Al$_{2}$CoFe (space group Fm$\bar{3}$m, #225) by BEEF-vdW (remark: without LO-TO splitting) -> top zone-centre optical mode 360 cm⁻¹
SnIn$_{2}$Rh$_{2}$ (space group P$\bar{3}$m1, #164), biaxial ε$_{∥}$ = -3%, (0001) plane by BLYP (remark: doubtful) -> E$_{strain}$ 9.753 meV atom⁻¹
AuPd$_{4}$ (space group C2/m, #12) by DFT (LDA) -> atomic volume 14.7 Å3/atom
Zn$_{2}$MgO$_{3}$ (space group I$\bar{4}$m2, #119), under 15 GPa by DFT-PBEsol (remark: without LO-TO splitting) -> top zone-centre optical mode 635 cm⁻¹
NbZnLaCaO$_{6}$ (space group P1, #1) by DFT-HSE06 (remark: doubtful) -> m$_{h}$* (harmonic average over directions) 0.716 m₀
TaMoSi (space group Fmmm) by r2SCAN+SOC -> atomic volume 15.2 Å3/atom
Hf2Si (space group I4/mcm), +2.4% biaxial strain in the (001) plane by DFT-r2SCAN -> atomic volume 19.2 Å3/atom
TiSe$_{2}$ (space group Fd$\bar{3}$m, #227) by DFT-HSE06 -> atomic volume 22.4 Å3/atom [measured: TiSe2 (P-3m1): volume = 21.60 Å³/atom (diffraction)]
Cs2HfF6 (space group P-3m1) by DFT-PBEsol -> atomic volume 19.3 Å3/atom [measured: volume = 19.65 Å³/atom (diffraction)]
CuHg (space group P$\bar{6}$m2, #187) by PET-OMAD-S (machine-learned potential) -> lowest optical phonon frequency at Γ (imaginary shown as negative) 86.00 cm⁻¹
Au$_{2}$RhHf (space group P4/mmm, #123) by DFT-HSE06 -> C13 168.7 GPa, C33 228.2 GPa, C44 75.60 GPa, VRH Poisson's ratio 0.377, polycrystalline longitudinal sound velocity 3.938 km/s, shear sound speed (polycrystalline) 1.749 km/s
NbHf$_{3}$CN$_{3}$ (space group Immm, #71) by DFT-HSE06 -> DOS within ~0.2 eV of E$_{F}$ 0.238 states/eV per atom